- AgBC4N4 [P-43m], +1.6% biaxial strain in the (001) plane, other dimensions held: HSE mean nearest-neighbour distance 1.313 Å, shortest N–X distance (X in the first shell) 1.152 Å, maximum first-shell bond length around nitrogen 1.152 Å
- Sn2SeTe [Pmn21]: r2SCAN+rVV10 average volume per atom 29.9 Å³/atom
- ordered K₃Zn₀.₅Cd₀.₅H₅ [I4̄2m], -1% isotropic strain within the (001) plane: r²SCAN average volume per atom 17.7 Å³/atom
- Cs₃Na₆SbAs₂O₁₂ [I222]: AM05 calculated Eg 3.02 eV
- Li₂O (lithium oxide) [Pnma], -1.5% isotropic strain within the (100) plane: GLLB-SC (remark: doubtful) harmonic average of the effective mass of holes over crystal directions 1.715 mₑ
- Co4Pt5Cu [P4/mmm], +2% biaxial strain in the (001) plane: GGA-PBEsol (remark: doubtful) magnetocrystalline anisotropy per atom (positive favours an easy axis over an easy plane) 0.231 meV atom⁻¹, MAE per unit volume (positive for easy-axis anisotropy) 2.805 MJ/m³
- Hf₂VS₆ [R3̄]: HSE12s calculated Eg 0.00 eV
- Hf₆CN₅ [C2/m], under uniaxial strain of -1.6% in the [010] direction: MACE-MPA-0 (machine-learned potential) ΔE vs. the undeformed cell 3.638 meV atom⁻¹, uniaxial stress (tension positive) -6.261 GPa
- C40 CrSi2 [P6222], +1% uniaxial strain along [0001]: SevenNet-l3i5 (machine-learned potential) average volume per atom 11.9 Å³/atom; vs lab value: unstrained CrSi2 (P6422): volume 12.02 Å³/atom (diffraction)
- C₂₄H₁₆S₂ [P2₁/c], under 1 GPa: optB88-vdW calculated Eg 1.70 eV
- V₁₀Os [C2/m]: HSE near-Fermi-level density of states (DOS, window half-width ≈ 0.4 eV) 0.904 states/eV per atom
- Cu4ScInAl2S4Se4 [C2], +1% biaxial strain in the (100) plane: r²SCAN maximum first-shell bond length around aluminum 2.403 Å, strain component in the direction normal to (100) -0.903 %
- ordered Cs₀.₅Rb₀.₅AuS₀.₅Se₀.₅ [Amm2]: BLYP+D3 calculated Eg 1.68 eV
- ErIrSi₃ [I4mm], under uniaxial strain of -0.8% in the [001] direction: SevenNet-l3i5 (machine-learned potential) average volume per atom 17.1 Å³/atom
- NaBa2O6At [Fm-3m]: GGA-PBEsol (remark: doubtful) harmonic average of the effective mass of holes over crystal directions 1.552 mₑ
- ZrCo₂Si₂ [I4/mmm]: LDA near-Fermi-level density of states (DOS, window half-width ≈ 0.4 eV) 0.581 states/eV per atom